Simulation summary

[DD-r²SCANH] HfNb₃O₆ in R-3, rhombohedral, arsenic dopant on an oxygen site (3-fold site), site fraction 1/24 (remark: doubtful): calculated widest gap near the Fermi level = 1.260 eV
[DFT-HSE06] WMoS2Se2 in Pmm2, F substituting for S (next to 1 Mo and 2 W), 1 in 8: calculated widest gap near the Fermi level = 1.000 eV, calculated gap between filled and empty levels = 1.000 eV, net spin moment of the cell = 1 μB, largest spin moment on one atom = 0.765 μB; vs measured: WMoS2Se2 (alloy, P63/mmc): optical gap 1.74 eV (nanostructure, UV-Vis absorbance)
[TASK] ordered Sn₀.₇₅Ge₀.₂₅O₂ in Immm, orthorhombic, neutral interstitial lithium, 24-atom supercell: calculated widest gap near the Fermi level = 2.587 eV, calculated gap between filled and empty levels = 0.000 eV
[DFT-r2SCAN] PbGe4O9 in C2: calculated widest gap near the Fermi level = 4.340 eV, calculated gap between filled and empty levels = 4.340 eV
[DFT-HSE06] CsScS2 in R-3m: calculated widest gap near the Fermi level = 2.621 eV, calculated gap between filled and empty levels = 2.621 eV
[HSE03] ordered In₀.₅Ga₀.₅Se in P3m1, trigonal, bromine dopant on a selenium site (site 4 of 4), site fraction 1/16: calculated widest gap near the Fermi level = 0.853 eV, calculated gap between filled and empty levels = 0.000 eV
[r²SCAN+D3(BJ)] ordered Ga₀.₆₂₅Al₀.₃₇₅P₀.₃₇₅As₀.₆₂₅ in P3m1, trigonal, silicon dopant on a gallium site (site 1 of 5), site fraction 1/15 (remark: doubtful): calculated widest gap near the Fermi level = 0.820 eV
[DFT-r2SCAN] Ge₇SSe₂Te₄ in Cm, monoclinic: calculated widest gap near the Fermi level = 0.454 eV, calculated gap between filled and empty levels = 0.454 eV